{"formula": "NaInBr4", "sg": "P3m1", "case": "-1.5% strain along the [11-20] axis, no transverse cell relaxation", "xc": "HSE06@PBE", "calculated Eg (direct) [eV]": 0.889}
{"formula": "Pt2CdZn", "sg": "P4/mmm", "xc": "PW91", "DOS within ~0.2 eV of EF [states/eV per atom]": 0.223, "average electron speed at the Fermi level [10⁵ m/s]": 10.72}
{"formula": "InCrCN", "sg": "P4/mmm", "xc": "rSCAN", "DOS within ~0.2 eV of EF [states/eV per atom]": 0.378, "average electron speed at the Fermi level [10⁵ m/s]": 4.740, "spin polarization ratio near the Fermi energy [%]": 40.11, "maximum site-projected spin moment [μB]": 2.970}
{"formula": "rock-salt AgCl", "sg": "Fm-3m", "xc": "PBE", "remark": "without LO-TO splitting", "highest-frequency Γ mode without LO–TO splitting [cm⁻¹]": 93, "lab value": "highest zone-centre phonon 105 cm⁻¹ (290 K, far-infrared reflection)"}
{"formula": "BaPb2Ti3O9", "sg": "Cmmm", "xc": "SevenNet-0 (machine-learned potential)", "lowest zone-centre optic mode frequency (negative when imaginary) [cm⁻¹]": -194.0}
{"formula": "VB2", "sg": "P6/mmm", "case": "constrained to the TiB2 lattice", "xc": "PBE", "DOS within ~0.2 eV of EF [states/eV per atom]": 0.544, "average electron speed at the Fermi level [10⁵ m/s]": 4.018, "ħω_p (directional average) [eV]": 5.513, "Drude ħω_p (ab-plane component) [eV]": 5.194, "intraband plasma frequency ωp (E ∥ c) [eV]": 6.103, "orientationally averaged ρλ figure of merit [10⁻¹⁶ Ω m²]": 7.288}
{"formula": "PdSe2", "sg": "P63/mmc", "xc": "PBEsol", "DOS within ~0.2 eV of EF [states/eV per atom]": 0.553}
{"formula": "TiAl3", "sg": "C2/m", "xc": "PBEsol", "DOS within ~0.2 eV of EF [states/eV per atom]": 0.541}
{"formula": "R8 Ge", "sg": "R-3", "case": "+3% biaxial strain in the (0001) plane, other dimensions held", "xc": "PBE", "average nearest-neighbor distance [Å]": 2.541, "min. Ge–1NN distance [Å]": 2.526, "longest Ge bond length in the first coordination shell [Å]": 2.595}
{"formula": "Ru4PdNi3Si4", "sg": "Pm", "case": "+1% strain along the [010] axis, no transverse cell relaxation", "xc": "LAK", "DOS within ~0.4 eV of EF [states/eV per atom]": 0.654}
{"formula": "CoAgSi2", "sg": "Pmn21", "case": "on the lattice of CoAgGe2", "xc": "r²SCAN", "DOS within ~0.2 eV of EF [states/eV per atom]": 0.366}
{"formula": "BaSi", "sg": "Cmcm", "case": "under 1 GPa pressure", "xc": "PBE", "mean atomic volume [Å3/atom]": 31.0, "lab value": "BaSi (Cmcm) at ambient pressure: volume 30.97 Å³/atom (diffraction)"}
{"formula": "BiSbSeTe2", "sg": "Imm2", "case": "uniaxial strain ε = +1.5% along [100]", "xc": "PBE", "lattice parameter a [Å]": 4.510, "unit-cell edge length b [Å]": 6.277, "cell parameter along the c axis [Å]": 22.20, "ρ_calc [g/cm3]": 7.026, "average nearest-neighbor distance [Å]": 3.067, "min. Sb–1NN distance [Å]": 2.933}
{"formula": "BiVSe4", "sg": "P-6m2", "xc": "PBE+D3(BJ)", "total magnetic moment per atom [Bohr magnetons per atom]": 0.16}
{"formula": "SrTiO3", "sg": "P63/mmc", "case": "uniaxial strain ε = +2% along [1-100]", "xc": "rigid-ion Morse (force field)", "strain-induced change in total energy [meV per atom]": 3.133, "applied uniaxial stress (σ > 0 for tension) [GPa]": 3.983}
{"formula": "InBaH3", "sg": "Pm-3m", "case": "constrained to the LiBaH3 lattice", "xc": "PBEsol", "DOS within ~0.2 eV of EF [states/eV per atom]": 0.419}
{"formula": "TiTaCo6", "sg": "P4/mmm", "case": "uniaxial strain ε = -1% along [100]", "xc": "PBEsol", "cell parameter along the c axis [Å]": 7.124, "ρ_calc [g/cm3]": 10.79, "average nearest-neighbor distance [Å]": 2.489, "min. Co–1NN distance [Å]": 2.483, "longest Co bond length in the first coordination shell [Å]": 2.544, "average Poisson strain [%]": 0.351}
{"formula": "HfTi7N8", "sg": "P2/m", "case": "under biaxial strain of -1% in the (100) plane", "xc": "PET-OMAD-S (machine-learned potential)", "strain-induced change in total energy [meV per atom]": 3.331, "mean biaxial stress (tension positive) [GPa]": -5.606}
{"formula": "HfZrN2", "sg": "P4/mmm", "xc": "r²SCAN", "remark": "doubtful", "average electron speed at the Fermi level [10⁵ m/s]": 10.58}
{"formula": "Ga5AlP6", "sg": "Cm", "case": "(001) plane strained biaxially by +2%, remaining dimensions unchanged", "xc": "PBE0@PBE", "calculated Eg (direct) [eV]": 2.833}
{"formula": "SrFe2HfO6", "sg": "R3", "case": "under biaxial strain of +1% in the (0001) plane", "xc": "optB88-vdW", "remark": "doubtful", "hole effective mass (harmonic mean over directions) [m_0]": 2.952}
{"formula": "ZrGeTe", "sg": "P4/nmm", "case": "+1.2% uniaxial strain along [001]", "xc": "PBE+D3(BJ)", "lowest zone-centre optic mode frequency (negative when imaginary) [cm⁻¹]": 97.53}
{"formula": "C", "case": "sheet", "xc": "PBEsol", "remark": "without LO-TO splitting", "highest-frequency Γ mode without LO–TO splitting [cm⁻¹]": 1590}
{"formula": "Li2GaPTe", "sg": "P4/mmm", "xc": "PBEsol", "bulk elastic modulus [GPa]": 42}
{"formula": "TiNbRu2", "sg": "P4/mmm", "case": "-2.25% strain along the [110] axis, no transverse cell relaxation", "xc": "PBEsol", "average nearest-neighbor distance [Å]": 2.609, "min. Nb–1NN distance [Å]": 2.694, "longest Nb bond length in the first coordination shell [Å]": 3.155}
{"formula": "δ2-MoN", "case": "under biaxial strain of -1.6% in the (11-20) plane", "xc": "PBEsol", "strain component in the direction normal to (11-20) [%]": 1.349}
{"formula": "beta-BiI", "xc": "PBE+D3(BJ)", "lattice parameter a [Å]": 14.47, "unit-cell edge length b [Å]": 4.375, "cell parameter along the c axis [Å]": 10.57, "ρ_calc [g/cm3]": 7.038, "average nearest-neighbor distance [Å]": 3.087, "lattice parameter β (conventional cell) [degrees]": 108.6, "lab value": "a = 14.359, b = 4.423, c = 10.481 Å (single crystal, 302 K, single-crystal X-ray diffraction, on the paper's own axes)"}
{"formula": "Ba3Zr2SnO9", "sg": "P4/mmm", "case": "under 4 GPa pressure", "xc": "r²SCAN", "effective mass of electrons [m_0]": 0.46}
{"formula": "ZrTiO4", "sg": "P21212", "case": "-0.5% biaxial strain in the (010) plane", "xc": "rigid-ion Morse (force field)", "strain-induced change in total energy [meV per atom]": 0.773, "mean biaxial stress (tension positive) [GPa]": -2.157}
{"formula": "15R-ZnS", "case": "uniaxial strain ε = -1.2% along [11-20]", "xc": "mBJ", "calculated Eg [eV]": 3.80, "lab value": "unstrained ZnS (β, F-43m): band gap 3.6 eV (0 K)"}
{"formula": "luzonite-type In3GaAs4", "sg": "P-43m", "case": "(001) plane strained biaxially by +3%, remaining dimensions unchanged", "xc": "PBE", "strain-induced change in total energy [meV per atom]": 16.88, "mean biaxial stress (tension positive) [GPa]": 2.965}
{"formula": "Sn2Si4CGe5", "sg": "P3m1", "xc": "PET-OMat-S (machine-learned potential)", "bulk elastic modulus [GPa]": 64}